With r2SCAN+rVV10, we obtain for MnFeNi6 in Cmmm (+3% biaxial strain in the (001) plane) a N(E) within ~0.4 eV of EF of 0.512 states/eV per atom, a spin polarisation near the Fermi level of -41.09 % and a largest atomic spin magnetic moment of 3.541 Bohr magnetons. Calculations on Pd3Ni3Sn2 in Pmm2 with SevenNet-l3i5 (machine-learned potential) yield an E_f of -0.29 eV per atom. Calculations on PbSiBr6 in C2 with MACE-MPA-0+D3(BJ) (machine-learned potential) yield a volume of 34.5 Å3/atom. Calculations on LaH2F in P6/mmm (-1% [11-20] uniaxial strain) with PBEsol yield a calculated band gap Eg of 2.32 eV. With PBE+D3(BJ), we obtain for Hf2TiS6 in P-3m1 (+1.6% (0001) biaxial strain, out-of-plane dimension fixed) an average nearest-neighbor distance of 2.510 angstrom, a distance from titanium to the closest atom in its first coordination shell of 2.463 angstrom and a maximum first-shell bond length around titanium of 2.463 angstrom. With PBEsol, we obtain for HfTaTi2Si4 in Pmmm a maximum first-shell bond length around tantalum of 2.869 angstrom. Calculations on Ba3SnHf2O9 in P4/mmm with r²SCAN yield a me* of 0.45 mₑ. Calculations on KAlMo2O8 in P-3m1 (at a pressure of 1.5 GPa) with PET-OMAD-S (machine-learned potential) yield a volume of 15.1 Å3/atom. With LDA, we obtain for a 2D sheet of WMoSe4 (isotropic in-plane strain of +3%) an electron affinity χ of 4.27 eV. With r²SCAN, we obtain for MnFe7 in Cmmm a N(E) within ~0.2 eV of EF of 0.667 states/eV per atom, a spin polarisation near the Fermi level of -16.28 % and a largest atomic spin magnetic moment of 2.562 Bohr magnetons. Calculations on TiO2 in P3_121 (-0.5% [11-20] uniaxial strain) with GFN1-xTB (tight binding) yield a volume of 17.0 Å3/atom. Experiment gives unstrained TiO2 (P42/mnm) a volume of 10.38 Å³/atom (diffraction). With PET-OMAD-S+D3(BJ) (machine-learned potential), we obtain for Mo3WS8 in Imm2 (+1.5% biaxial strain in the (010) plane) an E(ε) − E(0) of 6.799 meV atom⁻¹ and a mean in-plane stress (negative in compression) of 4.343 GPa.